DFT results

crystal  symmetry  case  expt.  functional  remark  result
CsNO3  Pnma  (310) surface  -  r²SCAN+rVV10  perhaps lowered by a distortion  E_surf 0.32 J/m^2
Au3Cd3In4  Im-3m  no spin  -  DFT-r2SCAN  -  incompressibility 73 GPa
AlB4Mn5  Pmmm  -  -  DFT-r2SCAN  -  formation energy -0.35 eV/atom
Ta2O5  Fm-3m  -  Ta2O5 (Amm2): band gap = 4.0 eV (powder, diffuse reflectance); Ta2O5 (phase not stated): band gap = 4.2 eV (300 K); Ta2O5 (rhombic): density = 8.2 g/cm³  HSEsol  -  calculated E_g^dir 4.77 eV; calculated E_g (with SOC) 4.69 eV; mass density 6.65 g cm⁻³; E_compound − E_competing phases 19 meV/atom
Ba2LuSi2O6F3  P4/mmm  -  -  DFT-r2SCAN  -  magnetic moment 0.00 μ_B/atom
FeBeSi  I4mm  (110) surface, no spin  -  DFT-r2SCAN  -  E_vac − E_F 4.49 eV
pyrite-type nickel diarsenide (221) surface  Pa-3  non-spin-polarized  -  DFT (LDA)  -  E_surf 1.32 J/m^2
Al3VZr2 (10-10) surface  P6_3/mmc  -  -  DFT-r2SCAN  -  E_surf 1.78 J/m^2
O13Sc2Ti5  Cmcm  -  -  DFT-r2SCAN  -  low-frequency dielectric constant 44.0
chromium orthoniobate (CrNbO4)  Cmmm  -  -  r²SCAN+U  -  maximum local magnetic moment 2.44 μB; magnetization 0.00 T; energetic preference for ferromagnetism over the lowest-lying alternative ordering -7.6 meV per magnetic atom
CoFe3Zr2  R-3m  -  -  DFT-r2SCAN  -  V/N 14.8 Å3/atom
LiRhTe2  R-3m  -  -  DFT-r2SCAN  -  mass density 6.57 g cm⁻³; E_compound − E_competing phases 103 meV/atom; cohesive energy 3.51 eV/atom
AsCs8Mo3O16  P-1  -  -  r²SCAN+U  -  mass density 4.32 g cm⁻³; E_compound − E_competing phases 26 meV/atom
CuReO4  Cmcm  -  -  r²SCAN+U  -  magnetic moment 0.00 μ_B/atom
Ca2O2Ru3Zr4 (001) surface  I4/mmm  -  -  DFT-r2SCAN  -  E_surf 0.40 J/m^2
ordered Mg0.75Zn0.25O  C2/m  -  -  DFT-r2SCAN  -  mass density 4.47 g cm⁻³; E_compound − E_competing phases 23 meV/atom; cohesive energy 4.86 eV/atom
Ba3MnO5  I4/mcm  -  -  DFT-r2SCAN  -  magnetic moment 0.00 μ_B/atom
B2 ScRh  Pm-3m  (110) surface  -  DFT-r2SCAN  -  E_surf 1.83 J/m^2
NbO5Sb  P-1  -  -  DFT-r2SCAN  -  shear modulus 82 GPa; E-modulus 202 GPa
ordered Ga0.2Al0.8As  I-4  -  -  r²SCAN+rVV10  -  magnetic moment 0.00 μ_B/atom
zirconium monosilicide (ZrSi)  Cmcm  non-spin-polarized  ZrSi (Pnma): volume = 17.41 Å³/atom (diffraction)  DFT-r2SCAN  -  V/N 18.2 Å3/atom
Be2Cs2Te4Zn  Ibam  -  -  DFT-HSE06  -  calculated E_g^dir 2.80 eV
F12Ga5H6O6Tl  P-1  -  -  derived from HSE06, and from the study of self-trapping (r²SCAN, with the carrier's self-interaction removed), with any spin-orbit correction  -  calculated band gap (including any spin-orbit correction) minus the self-trapped hole level depth 1.38 eV
BiAlO3  R-3  -  -  DFT-r2SCAN  -  ε_∞ 3.80; min. optical phonon freq. (Γ point) 108 cm⁻¹; ω_max(Γ) with LO–TO splitting 778 cm⁻¹